First-principles data

- monoclinic SnSi₃O₈ (C2/m, monoclinic): SevenNet-l3i5 (machine-learned potential) formation energy -2.27 eV/atom
- hexagonal CoPd (P6̄m2, hexagonal): PBEsol mean atomic volume 12.8 Å³ per atom
- hexagonal TaNbC₂ (P6̄m2, hexagonal), +0.75% biaxial strain in the (10-10) plane: r2SCAN DOS at E_F 0.776 states/eV per atom, average v_F 3.792 10⁵ m/s
- rhombohedral HfZrO₄ (R3̄m, rhombohedral): AM05 mean atomic volume 10.8 Å³ per atom
- MgHg4SSe4 (Imm2): PBE+D3(BJ) (remark: doubtful: the cell isn't fully relaxed) formation energy -0.39 eV/atom
- cubic FeO₂ (Fd3̄m, cubic): PBEsol near-Fermi-level density of states (DOS, window half-width ≈ 0.4 eV) 0.717 states/eV per atom, spin polarisation near the Fermi level -99.37 %, highest spin moment of any atom 1.810 μ_B
- Hg4ZnTe5 (I-4m2): Stillinger-Weber (force field) mean atomic volume 32.5 Å³ per atom
- hexagonal WO3 (P6/mmm): PBEsol (remark: doubtful) hole effective mass (harmonic mean over directions) 1.875 m₀
- rhombohedral NaOH (R3m, rhombohedral), +1.5% shear strain between [0001] and [11-20]: PBEsol energy relative to the unstrained structure 0.166 meV atom⁻¹, shear stress σ_s 0.364 GPa
- tetragonal TiWMo₂Si₈ (I4̄m2, tetragonal): PET-OMAD-S (machine-learned potential) (remark: without LO-TO splitting) highest Γ-point phonon frequency 392 cm⁻¹
- rhombohedral Cs₆OCl₄ (R3̄c, rhombohedral), on the lattice of Cs6OBr4: LAK (remark: doubtful) hole effective mass (harmonic mean over directions) 6.147 m₀
- hexagonal AgCl (P6₃/mmc, hexagonal): r2SCAN formation energy -0.61 eV/atom [observed: AgCl (Fm-3m): formation enthalpy -127.07 kJ/mol, or -0.65849 eV/atom (298.15 K)]
- orthorhombic BaPbZr₂O₆ (Pmm2, orthorhombic): vdW-DF formation energy -3.14 eV/atom
- InP: PET-OMAD-S (machine-learned potential) (remark: without LO-TO splitting) highest Γ-point phonon frequency 295 cm⁻¹ [observed: highest zone-centre phonon 305 cm⁻¹ (zinc blende, single crystal, 300 K, Raman scattering)]
- monoclinic CSi₂ (C2/m, monoclinic): GFN1-xTB (tight binding) DOS at E_F 0.114 states/eV per atom
- LaScSb4 (Amm2): PBE calculated electronic band gap 0.00 eV
- cubic TiSiO₄ (F4̄3m, cubic): GW (G0W0@PBEsol) calculated electronic band gap 7.20 eV
- monoclinic InGa₂AsSb₂ (Cm, monoclinic): LDA calculated electronic band gap 0.00 eV
- orthorhombic SnSi₅ (Imm2, orthorhombic), at 1 GPa: PBEsol (remark: doubtful: the gap is so narrow that the bands may be inverted) hole effective mass (harmonic mean over directions) 0.192 m₀
- Sn3Pb3Si2 (Pmm2), at 2 GPa: PET-OMat-S (machine-learned potential) mean atomic volume 32.8 Å³ per atom
- rhombohedral Na₂ReMoO₆ (R3̄, rhombohedral): r2SCAN+rVV10 calculated electronic band gap 0.00 eV
- cubic double perovskite MgSr₂TeO₆ (Fm3̄m, cubic): r2SCAN electron effective mass m* 0.40 m₀
- hexagonal diamond Si, +0.8% uniaxial strain along [0001]: LDA minimum optical phonon frequency ω_min at the Γ point (imaginary modes negative) 98.71 cm⁻¹
- trigonal Cd₂SSe (P3m1, trigonal), P3m1 order with 25% unlike pairs: PBEsol unit cell dimension a 4.217 Å, length of lattice vector c 13.76 Å, ρ 5.264 g/cm³, average nearest-neighbor distance 2.564 Å